crystal  space group  functional  shear modulus G [GPa]  Young's modulus E [GPa]  Poisson's ratio (μ)  mass per unit volume [g/cm3]  bulk modulus (K) [GPa]  universal anisotropy index A^U  expt.
BaZrO3  I4/mcm  DFT-r2SCAN  97.7  244  0.25  6.18  160  0.07  BaZrO3 (Pm-3m): shear modulus 97.2 GPa (polycrystal, 96% dense, 298 K), Young's modulus 243 GPa, Poisson's ratio 0.31; BaZrO3 (cubic perovskite, Pm-3m): density 6.24 g/cm³
hexagonal In3 Ti4  P6/mmm, #191  DFT-r2SCAN  72.8  175  0.20  6.66  96.6  0.00  -
LaRhAg2  I4/mmm  DFT-r2SCAN  28.8  78.6  0.36  9.54  94.7  3.2  -
hexagonal C1 Hf1 In1 Ti1  P6_3mc, #186  DFT-r2SCAN  102  245  0.20  8.98  136  0.06  -
monoclinic O6 Os1 Sr2 Y1  P2_1/c, #14  DFT-r2SCAN  72.8  189  0.29  6.63  153  0.37  -
orthorhombic Co1 Sn1  Pnma, #62  DFT-r2SCAN  51.4  132  0.28  8.70  92.9  3.5  -
triclinic Cr1 O24 P6 W3  P1, #1  r2SCAN+U  41.2  101  0.22  4.21  59.6  1.6  -
monoclinic Al1 Fe1 Y4  C2/m, #12  DFT-r2SCAN  18.3  48.6  0.33  4.61  47.1  1.1  -
ScMgGa2  P4/mmm  DFT-r2SCAN  60.8  143  0.18  4.83  73.9  0.08  -
hexagonal Pd1 Y1 Zn1  P-62m, #189  DFT-r2SCAN  25.5  70.2  0.38  7.40  95.8  0.20  -
orthorhombic Ca3 La3 Ni4  Amm2, #38  DFT-r2SCAN  11.4  31.2  0.37  5.14  39.7  1.9  -
monoclinic Cr2 Ir1 V8  C2/m, #12  DFT-r2SCAN  69.6  190  0.36  8.26  231  1.1  -